{"formula": "Sc2ZrGeO7", "sg": "Cmc2_1", "xc": "SevenNet-l3i5+D3(BJ) (machine-learned potential)", "V/N [Å^3/atom]": 12}
{"formula": "LaMnFeGe2", "sg": "I-4m2", "case": "+4.5% [110] uniaxial strain, lateral dimensions fixed", "xc": "DFT (PBE)", "avg. NN distance r_NN [Å]": 2.614, "shortest center-to-vertex distance in the Ge coordination polyhedron [Å]": 2.460, "largest Ge–ligand distance in the first coordination shell [Å]": 2.460}
{"formula": "WMoS3Se", "sg": "P3m1", "case": "-2.25% biaxial strain in the (0001) plane", "xc": "GW (G0W0@PBE)", "remark": "doubtful", "calculated lowest direct band-gap energy E_dir [eV]": 3.202}
{"formula": "BeCl2 (beryllium dichloride)", "sg": "P-3m1", "case": "uniaxially strained by -0.8% along [1-100]", "xc": "PBE+D3(BJ)", "remark": "doubtful", "lattice parameter c [Å]": 5.758}
{"formula": "TmSb (thulium monoantimonide)", "sg": "F-43m", "xc": "DFT (PBE)", "highest spin moment of any atom [μB]": 1.520, "relative energy (rocksalt phase = 0) [meV per atom]": 549.3}
{"formula": "Fe4Co2PtNi", "sg": "C2/m", "case": "-2% biaxial strain parallel to (001)", "xc": "EAM (force field)", "strain energy per atom [meV per atom]": 9.840, "avg. in-plane stress (+ = tension) [GPa]": -7.253}
{"formula": "rock-salt baria", "xc": "rSCAN", "B_0 [GPa]": 77, "experiment": "bulk modulus 66.2 GPa (halite, isothermal)"}
{"formula": "ordered MoSe1.5Te0.5", "sg": "P3m1", "case": "+1% biaxial strain parallel to (0001)", "xc": "PBE+D3(BJ)", "lowest zone-center optical phonon frequency (negative if imaginary) [1/cm]": 30.14}
{"formula": "NbSnSe4", "sg": "P2/m", "xc": "PBE+D3(BJ)", "crystal density [g/cm3]": 6.121, "avg. NN distance r_NN [Å]": 2.624, "unit-cell edge length a [Å]": 5.840, "unit-cell edge length b [Å]": 3.621, "lattice parameter c [Å]": 6.769, "angle β between the conventional lattice vectors a and c [°]": 91.10}
{"formula": "Ti2CuAl", "sg": "Cmmm", "case": "uniaxially strained by +1.2% along [100]", "xc": "rev-vdW-DF2", "average DOS within approximately ±0.2 eV of the Fermi level [states/eV per atom]": 1.089, "Fermi-surface average of v_F [10⁵ m/s]": 2.887}
{"formula": "β-trigermanium tetranitride", "xc": "DFT (PBEsol)", "unit-cell edge length a [Å]": 8.051, "lattice parameter c [Å]": 3.082, "crystal density [g/cm3]": 5.259, "avg. NN distance r_NN [Å]": 1.836, "experiment": "a = 8.032 Å (powder diffraction); Ge3N4 (phase not stated): density 5.25 g/cm³ (300 K)"}
{"formula": "Sc3P2", "sg": "P4/m", "xc": "DFT (PBE)", "average DOS within approximately ±0.4 eV of the Fermi level [states/eV per atom]": 0.842}
{"formula": "CaPb2", "sg": "P6_3/mmc", "case": "keeping the CaIn2 lattice", "xc": "DFT (r2SCAN)", "avg. NN distance r_NN [Å]": 3.030, "average distance from the Pb site to its 10 nearest neighbors [Å]": 3.266}
{"formula": "CaF2-type nickel disilicide", "case": "uniaxially strained by -1.5% along [110]", "xc": "MACE-MPA-0 (machine-learned potential)", "remark": "without LO-TO splitting", "highest optical phonon frequency at Γ [1/cm]": 281}
{"formula": "Mg4SnZnO6", "sg": "P2/m", "xc": "mBJ", "hole effective mass m_h* harmonically averaged over directions [mₑ]": 1.686}
{"formula": "MgPbO2", "sg": "P4/nmm", "case": "-1.6% uniaxial strain along [001]", "xc": "DFT (PBEsol)", "calculated band gap [eV]": 1.8}
{"formula": "SnO (tin(II) oxide)", "sg": "P6_3mc", "xc": "DFT (LDA)", "calculated lowest direct band-gap energy E_dir [eV]": 1.381, "experiment": "SnO (P4/nmm): smallest direct gap 2.27 eV"}
{"formula": "α-elemental magnesium", "case": "at 1 GPa", "xc": "RPBE", "remark": "doubtful", "Fermi-surface average of v_F [10⁵ m/s]": 9.104}
{"formula": "MoPt", "sg": "P-6m2", "case": "keeping the MoRu lattice", "xc": "PW91", "average DOS within approximately ±0.2 eV of the Fermi level [states/eV per atom]": 0.746, "Fermi-surface average of v_F [10⁵ m/s]": 5.783}
{"formula": "Pb3Ge7", "sg": "R3m", "xc": "SCAN", "average DOS within approximately ±0.2 eV of the Fermi level [states/eV per atom]": 0.145}
{"formula": "Au4C3", "sg": "R-3m", "case": "at 5 GPa", "xc": "DFT (PBEsol)", "V/N [Å^3/atom]": 14}
{"formula": "AgTl", "sg": "P4/mmm", "case": "keeping the AgCd lattice", "xc": "RPBE", "average DOS within approximately ±0.2 eV of the Fermi level [states/eV per atom]": 0.344}
{"formula": "ThGa", "sg": "Pnma", "xc": "DFT (PBEsol)", "V/N [Å^3/atom]": 25, "experiment": "volume 25.58 Å³/atom (diffraction)"}
{"formula": "TaNb", "sg": "Cmmm", "case": "on the lattice of TaMo", "xc": "DFT (PBE)", "avg. NN distance r_NN [Å]": 2.759, "average distance from the Nb site to its 8 nearest neighbors [Å]": 2.800}
{"formula": "post-perovskite MgGeO3", "sg": "Cmcm", "xc": "SevenNet-l3i5+D3(BJ) (machine-learned potential)", "formation energy [eV per atom]": -2.1, "experiment": "MgGeO3 (phase not stated): formation enthalpy -1208.3 kJ/mol (298 K)"}
{"formula": "LaCo2GeSi", "sg": "I4mm", "case": "-0.75% biaxial strain parallel to (110)", "xc": "revPBE", "average DOS within approximately ±0.2 eV of the Fermi level [states/eV per atom]": 0.817}
{"formula": "B2 caesium hydride", "xc": "MACE-MPA-0 (machine-learned potential)", "V/N [Å^3/atom]": 28, "experiment": "CsH (Fm-3m): volume 32.40 Å³/atom (diffraction)"}
{"formula": "InSc2BN4", "sg": "Cm", "xc": "DFT (PBEsol)", "crystal density [g/cm3]": 4.570, "avg. NN distance r_NN [Å]": 1.832, "unit-cell edge length a [Å]": 11.40, "unit-cell edge length b [Å]": 3.433, "lattice parameter c [Å]": 5.737, "angle β between the conventional lattice vectors a and c [°]": 118.5}
{"formula": "trigonal lithium metaniobate", "case": "+2.4% biaxial strain parallel to (11-20)", "xc": "revPBE", "strain energy per atom [meV per atom]": 7.213, "avg. in-plane stress (+ = tension) [GPa]": 4.267}
{"formula": "Lu2Ge2O7 (lutetium digermanate)", "sg": "Fd-3m", "case": "keeping the Lu2Zr2O7 lattice", "xc": "DFT (PBEsol)", "arithmetic mean of the Voigt and Reuss shear moduli [GPa]": 70.66, "VRH Young's modulus [GPa]": 170.2, "elastic constant C11 [GPa]": 238.6, "elastic constant C12 [GPa]": 24.44, "elastic constant C44 [GPa]": 53.18}
{"formula": "GaAlInP3", "sg": "P3m1", "xc": "HSE06@PBE", "calculated lowest direct band-gap energy E_dir [eV]": 1.894}
{"formula": "CrCuTe2", "sg": "P4/mmm", "xc": "DFT (r2SCAN)", "remark": "doubtful: it includes the strain energy of another functional's geometry", "formation energy [eV per atom]": -0.1}